Calculated properties

We ran LDA on a (0001) film of MnIr2Al4 (about 13 Å thick (on the ordered crystal's own axes)) and found that its magnetic moment is 0.44 μB per atom.
When a (10-10)-oriented D019 Fe3Ga surface (4.4 Å thick film) is calculated with r²SCAN, the magnetic moment is 1.90 μB per atom.
When a (100) film of CaFeNiAs2 (about 8 Å thick, with Sb for the outermost As) is calculated with HSE06, the magnetic moment is 0.62 μB per atom.
When a (101)-oriented tetragonal FeSn4 surface (space group P4/mcc, No. 124) (6.4 Å thick film) is calculated with PBEsol, the magnetic moment is 0.16 μB per atom.
As measured, La2MnNiO6 (P21/c) has a saturation moment per atom of 0.424 μB (polycrystal, magnetisation at 5 K and 5 T). When monoclinic La2MnNiO6 is calculated with PBEsol+U, the magnetic moment is 0.50 μB per atom.
We ran HSE12s on a thin (110)-oriented layer of Fe2CuAl3 (film thickness ~8 Å) and found that its magnetic moment is 0.88 μB per atom.
We ran r²SCAN on the (100) surface of YMn2PN (space group Cmcm) (3.6 Å film) and found that its magnetic moment is 1.80 μB per atom.
When a thin (010)-oriented layer of W2MoVO8 (thickness: approx. 10 Å, indexing: ordered cell, substitution: Se for outermost O) is calculated with r²SCAN (remark: doubtful), the magnetic moment is 0.02 μB per atom.
When tetragonal ReCr2O6 (space group P42/mnm, No. 136) is calculated with HSE06, the magnetic moment is 0.78 μB per atom.
We ran PBEsol on the (10-11) surface of Cr2Pd2C (space group R-3m) (4.8 Å film) and found that its magnetic moment is 0.35 μB per atom.
When a (010)-oriented orthorhombic MnAl2 surface (space group Fddd, No. 70) (7.9 Å thick film) is calculated with LDA, the magnetic moment is 0.62 μB per atom.
We ran HSE06 on Heusler DyAu2In and found that its magnetic moment is 1.27 μB per atom.
We ran WC on Cs4IrO4 (space group C2/m) and found that its magnetic moment is 0.33 μB per atom.
When alpha-Sr2VO4 (space group I4/mmm, No. 139) is calculated with r²SCAN, the magnetic moment is 0.14 μB per atom.
We ran PBEsol on monoclinic Rh4CoNi5 (space group C2/m, No. 12) and found that its magnetic moment is 0.57 μB per atom.
When a (110)-oriented tetragonal CrNi5 surface (space group P4/mmm, No. 123) (3.5 Å thick film) is calculated with PBEsol, the magnetic moment is 0.47 μB per atom.
We ran PBEsol+SOC on U2PN2 (space group P-3m1) and found that its magnetic moment is 0.16 μB per atom.
We ran WC on orthorhombic MnZn2N3 (space group Cmc21, No. 36) (remark: not the ground state) and found that its magnetic moment is 0.31 μB per atom.
We ran r²SCAN on Mn3FeBC3 (space group Pm) and found that its magnetic moment is 1.15 μB per atom.
When hexagonal MnPdNi (space group P-6m2, No. 187) is calculated with AM05, the magnetic moment is 1.53 μB per atom.
We ran BEEF-vdW on cubic Nb3CrC4 (space group Pm-3m, No. 221) and found that its magnetic moment is 0.24 μB per atom.
When hexagonal RuCo3 (space group P-6m2, No. 187) is calculated with LDA, the magnetic moment is 0.91 μB per atom.
When monoclinic MoNi4 (space group C2/m, No. 12) is calculated with PBEsol, the magnetic moment is 0.33 μB per atom.
When CoNiCu4 (space group P3m1) is calculated with BEEF-vdW, the magnetic moment is 0.35 μB per atom.
We ran LDA on tetragonal RuCo2NiAl4 (space group P4/mmm, No. 123) and found that its magnetic moment is 0.00 μB per atom.
When cubic GdPd4In (space group F-43m, No. 216) is calculated with AM05+U, the magnetic moment is 1.18 μB per atom.
When a (10-10)-oriented rhombohedral AgCrTe2 surface (space group R-3m, No. 166) (5.7 Å thick film) is calculated with r2SCAN+rVV10, the magnetic moment is 0.84 μB per atom.
When Co7Pt6 (space group R-3m) is calculated with PBEsol+SOC, the magnetic moment is 1.14 μB per atom.
When tetragonal FeCo4Ni4 (space group I4/mmm, No. 139) is calculated with OFR2, the magnetic moment is 1.32 μB per atom.
We ran r²SCAN on a (101)-oriented tetragonal Hf4CoAg surface (space group P4/mmm, No. 123) (9.1 Å thick film) and found that its magnetic moment is 0.09 μB per atom.
When a (110)-oriented cubic ZrRuFeSn surface (space group F-43m, No. 216) (8.9 Å thick film) is calculated with HSE06, the magnetic moment is 0.55 μB per atom.
When a (10-10)-oriented rhombohedral CoNi3 surface (space group R-3m, No. 166) (4.9 Å thick film) is calculated with HSE06 (remark: doubtful: the cells may be in different spin or electronic states, so their differences needn't come from the stated change), the magnetic moment is 1.18 μB per atom.